{"compound": "CuIr", "space_group": "R3̄m", "method": "r2SCAN", "electronic DOS in a window of about ±0.4 eV centered on the Fermi energy [states/eV per atom]": 0.961}
{"compound": "In2AlSb3", "space_group": "P3m1", "system": "(11-20) surface, 6.8 Å film", "method": "PBEsol", "mean nearest-neighbour (NN) spacing [Å]": 2.745, "vertical distance between the film's topmost and bottommost nuclei [Å]": 5.204, "minimum interatomic distance [Å]": 2.648}
{"compound": "GeO₈SiSnZr", "space_group": "Imm2", "method": "PBEsol", "enthalpy of formation [eV per atom]": -2.31}
{"compound": "ordered WS₀.₅Se₁.₅", "space_group": "P3m1", "system": "vanadium substituting for W (next to 3 S and 3 Se), site fraction 1/8", "method": "r2SCAN+D3(BJ)", "substitution energy [eV]": -0.38}
{"compound": "AgNi", "space_group": "R3̄m", "system": "(101̄0) facet, 3.9 Å thick film", "method": "PBEsol", "mean nearest-neighbour (NN) spacing [Å]": 2.458, "vertical distance between the film's topmost and bottommost nuclei [Å]": 2.571, "minimum interatomic distance [Å]": 2.287}
{"compound": "Nb3VC2", "space_group": "P3m1", "system": "(11-20) surface, 9.3 Å film", "method": "r2SCAN", "ionization potential (IP) [eV]": 3.31}
{"compound": "N₃TiZr₂", "space_group": "P3̄m1", "method": "PET-MAD-S 1.6 (machine-learned potential)", "volume [Å3/atom]": 11.3}
{"compound": "GePdPtSi", "space_group": "Pmn2₁", "system": "(100) facet, 7.1 Å thick film", "method": "PBEsol", "surface energy σ [J/m^2]": 1.53}
{"compound": "alpha-moly disilicide", "system": "(110) facet, 11.4 Å thick film", "method": "PBE", "surface energy σ [J/m^2]": 2.15}
{"compound": "3R-moly disulfide", "space_group": "R3m", "system": "freestanding sheet, 5 monolayers", "method": "non-SCC DFTB+LJ (tight binding)", "calculated energy gap [eV]": 1.84}
{"compound": "Al₂AsGaP₂", "space_group": "P3m1", "system": "(112̄0) facet, 7.9 Å thick film", "method": "GLLB-SC", "calculated energy gap [eV]": 2.40}
{"compound": "ordered PbSe₀.₅Te₀.₅", "space_group": "R3̄m", "method": "HSE03", "calculated min. direct gap [eV]": 0.665, "measured": "PbSe0.5Te0.5 (alloy, Fm-3m): band gap 0.3 eV (300 K, optical gap)"}
{"compound": "Ni2GeSi", "space_group": "P21", "system": "(001) surface, 13.7 Å film", "method": "LDA", "mean nearest-neighbour (NN) spacing [Å]": 2.293, "vertical distance between the film's topmost and bottommost nuclei [Å]": 13.01, "minimum interatomic distance [Å]": 2.172}
{"compound": "ordered CdS₀.₅Se₀.₅", "space_group": "P3m1", "method": "PBE", "calculated energy gap [eV]": 0.67}
{"compound": "CoSiV", "space_group": "F4̄3m", "system": "(110) facet, 5.7 Å thick film", "method": "PBE", "mean nearest-neighbour (NN) spacing [Å]": 2.277, "vertical distance between the film's topmost and bottommost nuclei [Å]": 3.748, "minimum interatomic distance [Å]": 2.257}
{"compound": "caesium hexachlorogermanate (Cs₂GeCl₆)", "space_group": "Fm3̄m", "system": "(111) facet, 5.7 Å thick film", "method": "LAK", "calculated energy gap [eV]": 3.19}